Calculated properties

We ran DFT (r2SCAN) on CdHg2ZnTeS3 (Amm2) (+2.25% shear strain between [010] and [001]) and found that its computed Eg is 0.39 eV.

We ran r2SCAN+rVV10 on delafossite copper aluminum oxide (R-3m, No. 166) (+3% biaxial strain in (10-10), no Poisson relaxation) and found that its computed Eg is 1.85 eV.

When SrCaN₄ (C2, No. 5) (+2% axial strain in the [010] direction) is calculated with HSE03, the computed Eg is 0.00 eV.

When CsSrCO3F (P-6m2) is calculated with DFT (PBEsol), the computed Eg is 4.38 eV.

When ZrRuSn (P-62m, No. 189) is calculated with AM05, the computed Eg is 0.00 eV.

When CrB4 (Immm) (-0.8% biaxial strain in the (001) plane) is calculated with hybrid DFT (HSE06), the computed Eg is 0.00 eV.

When Y3As2Bi (P-3m1) (-1.6% biaxial strain in the (0001) plane) is calculated with r2SCAN+D3(BJ)-ATM, the computed Eg is 0.00 eV.

We ran HSEsol on CoCu₂Al₃ (C2/m, No. 12) and found that its computed Eg is 0.00 eV.

When MgZnCuInS₄ (I-4, No. 82) (sheared by +4.5% between the [001] and [110] axes) is calculated with DFT (r2SCAN), the computed Eg is 1.33 eV.

We ran DFT (PBEsol) on AgGa₅Te₈ (P-42m, No. 111) and found that its computed Eg is 0.26 eV.

We ran WC on AlB₂N₃ (I-4m2, No. 119) (P = 3 GPa) and found that its computed Eg is 3.15 eV.

When Mg₃Cd (Fm-3m, No. 225) (in the unit cell of Mg₃Nd) is calculated with hybrid DFT (HSE06), the computed Eg is 0.00 eV.

We ran TASK on Cd₂SnSiBi₄ (I-4, No. 82) and found that its computed Eg is 0.00 eV.

When Bi₄O₇ (P-1, No. 2) (+1.5% (100) biaxial strain) is calculated with DFT (PBEsol), the computed Eg is 1.08 eV. In experiments on unstrained Bi4O7 (P-1), the band gap is 1.82 eV (powder, UV-vis diffuse reflectance).

When Hf₄Au₄InGa₃ (P-43m, No. 215) (P = 4 GPa) is calculated with DD-r2SCANH, the computed Eg is 0.86 eV.

When Sr₃Ca₃SnS₈ (R-3m, No. 166) (-3% axial strain in the [11-20] direction) is calculated with hybrid DFT (HSE06), the computed Eg is 1.98 eV.